Computed values

PBEsol predicts that Ti2NbSiGe5 (space group C2) has a cell volume per atom of 15 Å³ per atom.
PET-OMAD-S (machine-learned potential) gives BeHgZnCdS4 (space group Cm) a cell volume per atom of 20 Å³ per atom.
PBEsol gives CuAl2O4 (space group Fd-3m) (-0.5% uniaxial strain along [001]) a cell volume per atom of 9 Å³ per atom. Experimentally, unstrained CuAl2O4 (Fd-3m) has a volume of 9.33 Å³/atom (diffraction).
r²SCAN gives Hg4SSe2Te (space group P2/m) a cell volume per atom of 24 Å³ per atom.